Computed values

GGA-PBE run on KF in Fm-3m finished: isotropic shear modulus = 16.7 GPa, orientation-averaged Young's modulus = 42.0 GPa, ν (polycrystalline) = 0.259, elastic stiffness constant C11 = 58.9 GPa, elastic stiffness constant C12 = 14.1 GPa, elastic stiffness constant C13 = 14.1 GPa; vs expt.: shear modulus 16 GPa, Young's modulus 41 GPa, Poisson's ratio 0.275 (isotropic average of measured elastic constants), C11 65.8 GPa (rock salt, single crystal), C12 14.6 GPa (NaCl structure, single crystal, 298 K, adiabatic, ultrasonic)
GGA-PBEsol run on D022 NbAl3 in I4/mmm finished: volume = 15.7 Å³/atom
AM05 run on Mn2SiO4 in Pnma finished: volume = 11.4 Å³/atom; vs expt.: volume 11.62 Å³/atom (diffraction)
r2SCANh run on β-iron(II) sulfate finished: spin moment per Fe atom = 3.43 μ_B; vs expt.: FeSO4 (CrVO4 type, Cmcm): ordered moment 4.1 μB (for Fe)
RPBE run on Ni3Si (trinickel silicide) in Pm-3m finished: magnetization M = 0.00 μ_B/atom
BLYP run on Fe1 Ge3 K2 Se8 in P21 (remark: it relaxed far from the starting structure) finished: volume = 34.8 Å³/atom; vs expt.: volume 28.22 Å³/atom (153 K, diffraction)
r²SCAN run on 1T-chromium ditelluride finished: cell parameter a = 3.862 Å, lattice parameter c = 6.237 Å; vs expt.: a = 3.79, c = 6.1 Å (1T, quoted from earlier experiment)
PBE+D3 run on cubic sodium molybdate finished: E_form = -2.11 eV/atom; vs expt.: formation enthalpy -368 kcal/mol (298 K)
r2SCAN+D3 run on GdN (gadolinium mononitride) in Fm-3m finished: volume = 15.2 Å³/atom; vs expt.: volume 15.62 Å³/atom (diffraction)
r²SCAN run on B2 TmAu finished: volume = 21.9 Å³/atom; vs expt.: volume 21.80 Å³/atom (diffraction)
optB86b-vdW run on CsLiSO4 (lithium cesium sulfate) in Pnma finished: calculated minimum direct band gap = 5.42 eV
r2SCAN with independent particles and r2SCAN's gap, at 589 nm run on zinc-blende silicon carbide, r2SCAN-optimized structure finished: refractive index (RI) = 2.64, refractive index anisotropy (Δn) = 0.000; vs expt.: refractive index 2.63 (β, at 589 nm); SiC (phase not stated): size of the birefringence 0.043 (visible)